Simulation summary

Compound; Space group; System; Functional; Remark; Result; expt.
Hf3Ru3BiAs2; P3; +3% biaxial strain in the (0001) plane; DFT-PBEsol; -; computed Eg 0.0 eV; -
SiSn; P3m1; +3% (0001) biaxial strain, out-of-plane dimension fixed; WC; -; mean density of states in a window of roughly ±0.2 eV centred on EF 0.148 states/eV per atom; -
AlAg; Pm-3m; -; optB88-vdW; -; "mean density of states in a window of roughly ±0.2 eV centred on EF 0.439 states/eV per atom; Fermi-surface average of vF 9.594 10⁵ m/s"; -
Si₃Ge; P-4m2; -; DFT-PBEsol; -; computed Eg 0.2 eV; -
GaBNP; P3m1; P = 6 GPa; DFT (LDA); -; computed Eg 0.0 eV; -
LiCdF3; Pm-3m; -; HSE06@PBE; -; computed direct gap Eg,dir 6.371 eV; -
Ca₂Hg₂CS; P-6; -; DFT-PBE; -; mean density of states in a window of roughly ±0.4 eV centred on EF 0.304 states/eV per atom; -
Sb2S3; R-3m; +1.5% biaxial strain in the (0001) plane; hybrid DFT (HSE06); -; computed Eg 0.5 eV; unstrained Sb2S3 (antimonite, Pnma): band gap 1.7 eV
Zn8SnSiGe2; I4/mmm; -; PET-OMat-S (machine-learned potential); -; c44 14.97 GPa; -
ideal β-cristobalite GeO2; Fd-3m; -; DFT-PBEsol; doubtful; "avg. NN distance rNN 1.735 angstrom; cell length a 8.016 angstrom; ⟨d⟩ from the Ge site to its 4 NNs 1.735 angstrom"; -
zinc-blende InP; F-43m; -2.25% uniaxial strain along [110], other dimensions held; GFN1-xTB (tight binding); -; minimum optical phonon frequency ω_min at the Γ point (imaginary modes negative) 344.1 cm^-1; -
BaHfZn₂; P4/mmm; -2% strain applied along the [110] axis; SevenNet-l3i5 (machine-learned potential); doubtful: it relaxed to a cell whose proportions differ from the given one's by over 8%; "energy difference ΔE with respect to the unstrained lattice 2.607 meV atom⁻¹; σ_uniaxial (tensile > 0) -1.697 GPa"; -
GeSi₂O₆; C222; -; HSE06@PBE; -; computed Eg 6.6 eV; -
1T-titanium diselenide; -; +1.6% equibiaxial strain in (0001); rev-vdW-DF2; -; "cell length a 3.577 angstrom; unit-cell parameter c 5.928 angstrom; density ρ 5.204 g/cm3; avg. NN distance rNN 2.566 angstrom; distance from selenium to the closest atom in its first coordination shell 2.566 angstrom; maximum distance from Se to its first-shell neighbors 2.566 angstrom"; "unstrained TiSe2 (CdI2 type, P-3m1): a = 3.535 Å; unstrained TiSe2 (hexagonal, P-3m1): density 5.26 g/cm³"
cubic cesium lead tribromide; Pm-3m; -2.4% strain applied along the [110] axis; DFT-PBE; -; average electron effective mass 0.23 mₑ; -
HfTi₃MoN₅; R3m; -; DFT-PBEsol; doubtful: it includes the strain energy of another functional's geometry; formation energy per atom -1.8 eV atom⁻¹; -
Ta₃VW₂N₆; Pmm2; +3% equibiaxial strain in (001); DFT (r2SCAN); -; "maximum distance from N to its first-shell neighbors 2.267 angstrom; out-of-plane strain normal to (001) -1.621 %"; -
Zn2FeSi; Fm-3m; at 12 GPa; PET-OMat-S (machine-learned potential); -; cell volume per atom 12 Å³/atom; -
Pb₃ZnS₄; R-3m; -; PET-OMat-S (machine-learned potential); -; cell volume per atom 24 Å³/atom; -
aluminum orthovanadate; P-42₁m; -; PBE0; -; computed Eg 2.8 eV; -
cubic PbZrO3; Pm-3m; at 4 GPa; DFT-PBE; -; "cell length a 4.154 angstrom; density ρ 8.027 g/cm3; avg. NN distance rNN 2.249 angstrom; distance from lead to the closest atom in its first coordination shell 2.937 angstrom; maximum distance from Pb to its first-shell neighbors 2.937 angstrom; change in cell volume -2.398 %"; "PbZrO3 (cubic perovskite, Pm-3m) at ambient pressure: density 7.9826 g/cm³ (520 K, X-ray density from lattice constant); PbZrO3 (cubic, Pm-3m) at ambient pressure: a = 4.15 Å (573 K)"
ScInN₂; P4/mmm; -; DFT (LDA); -; B0 209 GPa; -
Sn₄GeSi₃; Pm; -2% strain applied along the [010] axis; DFT (r2SCAN); -; mean density of states in a window of roughly ±0.2 eV centred on EF 0.066 states/eV per atom; -
Al₄HfTiC₅; R3m; -; DFT-PBEsol; -; formation energy per atom -0.4 eV atom⁻¹; -
Sn₂SSe; Pmm2; -; PBE+rVV10L; -; cell volume per atom 26 Å³/atom; -
CeLaTa2Se2; P4mm; -; DFT (LDA); doubtful: it includes the strain energy of another functional's geometry; formation energy per atom -0.6 eV atom⁻¹; -
iron palladium; Pm-3m; P = 1.5 GPa; DFT (LDA); not the ground state; "mean density of states in a window of roughly ±0.2 eV centred on EF 1.492 states/eV per atom; Fermi-surface average of vF 2.673 10⁵ m/s; spin polarization near the Fermi level -87.18 %; largest local spin magnetic moment μ_spin 2.851 Bohr magnetons"; FePd (CuAu type, P4/mmm) at ambient pressure: ordered moment 2.9 μB (for Fe, ordered state)
Li₂PdAl; F-43m; using the Li₂AgAl cell parameters; PET-MAD-S 1.6 (machine-learned potential); -; "vL (polycrystal) 4.353 km s⁻¹; isotropic aggregate VS 2.389 km s⁻¹; elastic-constant Debye temperature TD 318.3 K"; -
WMoO₄; Cm; -; PBE+D3(BJ); -; "cell length a 10.09 angstrom; cell parameter along the b axis 2.824 angstrom; unit-cell parameter c 4.892 angstrom; density ρ 8.296 g/cm3; avg. NN distance rNN 2.035 angstrom; β (conventional cell) 99.31 °"; -
Hf₄S₇Se; Pm; -; HSEsol; -; computed Eg 1.4 eV; -
tungsten sulfoselenide; Cm; -2% equibiaxial strain in (001); GFN1-xTB (tight binding); -; computed direct gap Eg,dir 1.940 eV; WSeS (alloy, P63/mmc): optical gap 1.77 eV (1 layer, micro-photoluminescence peak)
zirconium titanate; Cmmm; +2% equibiaxial strain in (001); DFT-PBE; -; "cell length a 6.842 angstrom; cell parameter along the b axis 6.915 angstrom; unit-cell parameter c 3.095 angstrom; density ρ 4.606 g/cm3; avg. NN distance rNN 2.026 angstrom; distance from titanium to the closest atom in its first coordination shell 2.008 angstrom"; unstrained ZrTiO4 (orthorhombic, Pbcn): density 5.15 g/cm³ (theoretical density from unit cell)